Computed values

Cu$_{6}$Sn$_{2}$BiSb (P$\bar{6}$m2) by PET-OMAD-S (machine-learned potential) -> average volume per atom 18 Å³/atom
Pt7Al (Fm-3m) by PBEsol -> average volume per atom 15 Å³/atom
TlSe-type InGaSe$_{2}$, biaxially strained by +2.4% in the (001) plane by HSE06 -> average volume per atom 27 Å³/atom
15R-SiC (R3m), +1.6% uniaxial strain along [1-100] by r2SCAN -> average volume per atom 10 Å³/atom; vs experiment: unstrained SiC (P3m1): volume = 10.33 Å³/atom (diffraction)
CuAuAl$_{2}$Se$_{4}$ (I$\bar{4}$), under 4 GPa by HSE06 -> average volume per atom 22 Å³/atom
NbMoTe$_{4}$ (Amm2), uniaxial [100] strain of +0.8% by r²SCAN+rVV10 -> average volume per atom 27 Å³/atom
KGdTe$_{2}$ (R$\bar{3}$m), uniaxial [1$\bar{1}$00] strain of +0.5% by SevenNet-0 (machine-learned potential) -> average volume per atom 37 Å³/atom; vs experiment: unstrained KGdTe2 (R-3m): volume = 35.66 Å³/atom (diffraction)
BeCu$_{2}$SnSe$_{4}$ (Ama2) by r2SCAN -> average volume per atom 22 Å³/atom